DFT results

| Crystal | Space group | observed | Theory | Remark | Result |
|---|---|---|---|---|---|
| H3OF | Pnma, no. 62 | - | PBEsol+D3(BJ) | doubtful: it includes the strain energy of another functional's geometry | formation energy -1.44 eV per atom |
| In2GaAlS6 | R3 | - | r²SCAN | - | formation energy -0.85 eV per atom |
| rock-salt CaS | Fm-3m | band gap = 4.41 eV | HSE06@PBE | - | calculated widest band gap in the vicinity of the Fermi level 3.499 eV; calculated highest occupied to lowest unoccupied eigenvalue gap 3.499 eV |
| zinc-blende CdS | F-43m | volume = 24.81 Å³/atom (diffraction) | GGA-PBEsol | - | mean atomic volume 24.8 Å³/atom |